r²SCAN+rVV10 run on ScIn2N3 (Immm), neutral Sc-on-In antisite, 30-atom cell finished: computed widest gap near the Fermi level = 1.580 eV, computed gap between filled and empty levels = 1.580 eV
DSH run on NiO (R3̄m) finished: computed widest gap near the Fermi level = 4.475 eV, computed gap between filled and empty levels = 4.475 eV, largest spin moment on one atom = 1.789 μB; vs observed: band gap 4.0 eV (powder, O K-edge x-ray emission and absorption), ordered moment 2 μB (rhombohedral, for Ni, neutron diffraction)
DFT-r2SCAN run on Ba3SmInS6 (R-3c) finished: computed widest gap near the Fermi level = 2.049 eV, computed gap between filled and empty levels = 0.600 eV
DFT-HSE06 run on Zn₃V₂O₈ (Cmce) finished: computed widest gap near the Fermi level = 4.314 eV, computed gap between filled and empty levels = 4.314 eV; vs observed: band gap 2.96 eV (powder, UV-vis absorption edge with integrating sphere)
B3LYP run on sodalite-type Ca₄Al₆O₁₃, substitutional sodium impurity at the aluminum site, 1 out of 12 finished: computed widest gap near the Fermi level = 3.882 eV, computed gap between filled and empty levels = 1.232 eV, net spin moment of the cell = 2 μB, largest spin moment on one atom = 0.405 μB
DFT-r2SCAN run on Hf₂Sn₂S₅Se₃ (Pm), neutral vacancy on the selenium sublattice (site 3 of 3), calculated in a cell of 24 atoms (remark: doubtful: the moment doesn't fit the electron count, so bands are partly filled on this k-mesh) finished: computed widest gap near the Fermi level = 0.449 eV, computed gap between filled and empty levels = 0.000 eV
DFT-PBEsol run on In₂AlN₃ (Cm) finished: computed widest gap near the Fermi level = 0.537 eV, computed gap between filled and empty levels = 0.537 eV
TASK run on Mg2Si (Fm-3m) finished: computed widest gap near the Fermi level = 0.766 eV, computed gap between filled and empty levels = 0.766 eV; vs observed: band gap 0.77 eV (antifluorite, 0 K)
DFT-r2SCAN run on spinel Mg₂SiO₄, substitutional manganese impurity at the magnesium site, 1 out of 16 finished: computed widest gap near the Fermi level = 2.773 eV, computed gap between filled and empty levels = 2.773 eV; vs observed: undoped Mg2SiO4 (forsterite, Pnma): band gap 7.8 eV
SOGGA run on TeI₄ (P1̄), substitutional sulfur impurity at the iodine site (1-fold site), 1 out of 24 finished: computed widest gap near the Fermi level = 1.002 eV, computed gap between filled and empty levels = 0.000 eV
DFT-r2SCAN run on ScIn₆GaN₈ (C2/m) finished: computed widest gap near the Fermi level = 0.722 eV, computed gap between filled and empty levels = 0.722 eV
LC-ωPBE run on K₄RuN₆O₁₂ (R3̄), neutral vacancy on the nitrogen sublattice, calculated in a cell of 46 atoms finished: computed widest gap near the Fermi level = 8.864 eV, computed gap between filled and empty levels = 8.864 eV, net spin moment of the cell = 1 μB, largest spin moment on one atom = 0.341 μB
DFT-HSE06 run on CuGaSiSe₄ (I4̄), neutral vacancy on the silicon sublattice, calculated in a cell of 35 atoms finished: computed widest gap near the Fermi level = 2.018 eV, computed gap between filled and empty levels = 2.018 eV
DFT-HSE06 run on AgCuAl₂Se₄ (I4̄2m), substitutional zinc impurity at the aluminum site, 10% Zn doping finished: computed widest gap near the Fermi level = 1.736 eV, computed gap between filled and empty levels = 0.000 eV
PBE0 run on NaCl-type SnSe (remark: doubtful) finished: computed widest gap near the Fermi level = 0.372 eV, computed gap between filled and empty levels = 0.372 eV; vs observed: SnSe (Pnma): band gap 0.9 eV (indirect)
B1WC run on K₂ScTlI₆ (R3), substitutional strontium impurity at the potassium site (site 1 of 2), 1 out of 8 finished: computed widest gap near the Fermi level = 2.908 eV, net spin moment of the cell = 1 μB, largest spin moment on one atom = 0.262 μB
DFT-PBEsol run on Zr₃TiO₈ (Fmm2), substitutional yttrium impurity at the zirconium site (4-fold site), 1 out of 6 (remark: doubtful: it relaxed to a cell whose proportions differ from the given one's by over 8%) finished: computed widest gap near the Fermi level = 3.305 eV, computed gap between filled and empty levels = 0.000 eV
DFT-HSE06 run on SnGe3O8 (Pmmm), N substituting for O (site 3 of 4), 1 in 32 finished: computed widest gap near the Fermi level = 2.843 eV, computed gap between filled and empty levels = 2.843 eV, net spin moment of the cell = 1 μB, largest spin moment on one atom = 0.702 μB
DFT (LDA) run on Al₇PAs₆ (R3m) finished: computed widest gap near the Fermi level = 1.457 eV, computed gap between filled and empty levels = 1.457 eV
LC-ωPBE run on tetragonal zircon BiVO₄, substitutional aluminum impurity at the vanadium site, 1 out of 6 finished: computed widest gap near the Fermi level = 4.181 eV, computed gap between filled and empty levels = 0.000 eV
DFT-HSE06 run on Cd4HgS2Se3 (P1), P substituting for S (next to 4 Cd), 1 in 6 finished: computed widest gap near the Fermi level = 1.086 eV, computed gap between filled and empty levels = 0.000 eV
M05-2X run on Mg₂Cd₅Se₂Te₅ (Cm), neutral antisite selenium on the cadmium sublattice (site 4 of 5), calculated in a cell of 42 atoms finished: computed widest gap near the Fermi level = 3.581 eV, computed gap between filled and empty levels = 3.581 eV
r²SCAN+D3(BJ)-ATM run on In₃P₂O₈ (I4̄3d), substitutional sulfur impurity at the phosphorus site, 1 out of 8 finished: computed widest gap near the Fermi level = 3.516 eV, computed gap between filled and empty levels = 0.000 eV
DFT-r2SCAN run on Li2CrF6 (P42/mnm), neutral Cr vacancy, 36-atom cell (remark: doubtful: the moment doesn't fit the electron count, so bands are partly filled on this k-mesh) finished: computed widest gap near the Fermi level = 0.707 eV, computed gap between filled and empty levels = 0.000 eV